Calculations on LiAuTe (F-43m, No. 216) with optB88-vdW yield a Poisson's ratio νH in the Hill approximation of 0.353, a polycrystalline longitudinal sound velocity of 3.041 km s⁻¹, an isotropic aggregate VS of 1.449 km s⁻¹ and an elastic Debye temperature θD of 168.6 K.
Calculations on Gd3RbTl2S6 (C2/m, No. 12) with HSE06 yield a Poisson's ratio νH in the Hill approximation of 0.253, a polycrystalline longitudinal sound velocity of 3.713 km s⁻¹, an isotropic aggregate VS of 2.137 km s⁻¹ and an elastic Debye temperature θD of 234.5 K.
Calculations on pseudocubic Si3P4 (P-43m, No. 215) with vdW-DF yield a Poisson's ratio νH in the Hill approximation of 0.177, a polycrystalline longitudinal sound velocity of 7.367 km s⁻¹, an isotropic aggregate VS of 4.614 km s⁻¹ and an elastic Debye temperature θD of 557.6 K.
Calculations on Mn2RuSi (Pmmm) with PBEsol (remark: doubtful) yield a Poisson's ratio νH in the Hill approximation of 0.263, a polycrystalline longitudinal sound velocity of 7.058 km s⁻¹, an isotropic aggregate VS of 4.003 km s⁻¹ and an elastic Debye temperature θD of 582.2 K.
Calculations on Ti3Sn (Pm-3n) with PBEsol yield a Poisson's ratio νH in the Hill approximation of 0.362, a polycrystalline longitudinal sound velocity of 5.271 km s⁻¹, an isotropic aggregate VS of 2.448 km s⁻¹ and an elastic Debye temperature θD of 317.1 K.
Calculations on half-Heusler ScNiSb with PBEsol yield a Poisson's ratio νH in the Hill approximation of 0.239, a polycrystalline longitudinal sound velocity of 5.581 km s⁻¹, an isotropic aggregate VS of 3.269 km s⁻¹ and an elastic Debye temperature θD of 409.4 K.
Measurements on GaN (P63mc) at ambient pressure find a Poisson's ratio of 0.255 (isotropic average of measured elastic constants), a transverse speed of sound of 4.444 km/s (single crystal, average of measured single-crystal elastic constants) and a Debye temperature of 600 K (298 K). Measurements on GaN (wurtzite, P63mc) at ambient pressure find a longitudinal speed of sound of 8 km/s. With r2SCAN, we obtain for beta-GaN (at 3 gigapascals) a Poisson's ratio νH in the Hill approximation of 0.270, a polycrystalline longitudinal sound velocity of 7.640 km s⁻¹, an isotropic aggregate VS of 4.286 km s⁻¹ and an elastic Debye temperature θD of 633.4 K.
With PBEsol, we obtain for NiAgCu2 (P2/m, No. 10) a Poisson's ratio νH in the Hill approximation of 0.347, a polycrystalline longitudinal sound velocity of 4.958 km s⁻¹, an isotropic aggregate VS of 2.399 km s⁻¹ and an elastic Debye temperature θD of 346.3 K.
Calculations on TiMn7Ge4 (C2/m) with PBEsol yield a Poisson's ratio νH in the Hill approximation of 0.371, a polycrystalline longitudinal sound velocity of 5.330 km s⁻¹, an isotropic aggregate VS of 2.412 km s⁻¹ and an elastic Debye temperature θD of 349.7 K.
With r2SCAN+rVV10, we obtain for Ge2InSbSe5 (R3m) a Poisson's ratio νH in the Hill approximation of 0.297.
With PBEsol, we obtain for ScPtP (F-43m, No. 216) a Poisson's ratio νH in the Hill approximation of 0.346, a polycrystalline longitudinal sound velocity of 4.947 km s⁻¹, an isotropic aggregate VS of 2.400 km s⁻¹ and an elastic Debye temperature θD of 308.4 K.
With PBEsol, we obtain for TiVO4 (Pnc2, No. 30) a Poisson's ratio νH in the Hill approximation of 0.328, a polycrystalline longitudinal sound velocity of 8.765 km s⁻¹, an isotropic aggregate VS of 4.437 km s⁻¹ and an elastic Debye temperature θD of 691.2 K.
With HISS, we obtain for MoWV4 (F-43m, No. 216) a Poisson's ratio νH in the Hill approximation of 0.350, a polycrystalline longitudinal sound velocity of 6.321 km s⁻¹, an isotropic aggregate VS of 3.037 km s⁻¹ and an elastic Debye temperature θD of 424.4 K.
Calculations on NbTiC (P4/nmm, No. 129) with PBEsol yield a Poisson's ratio νH in the Hill approximation of 0.269, a polycrystalline longitudinal sound velocity of 7.466 km s⁻¹, an isotropic aggregate VS of 4.199 km s⁻¹ and an elastic Debye temperature θD of 587.2 K.
Calculations on La2CuGa (Pmm2) with PBEsol yield a Poisson's ratio νH in the Hill approximation of 0.289, a polycrystalline longitudinal sound velocity of 3.479 km s⁻¹, an isotropic aggregate VS of 1.896 km s⁻¹ and an elastic Debye temperature θD of 220.7 K.
Calculations on Cu7Ge (Fm-3m) with HSE06 yield a Poisson's ratio νH in the Hill approximation of 0.315, a polycrystalline longitudinal sound velocity of 4.787 km s⁻¹, an isotropic aggregate VS of 2.487 km s⁻¹ and an elastic Debye temperature θD of 358.8 K.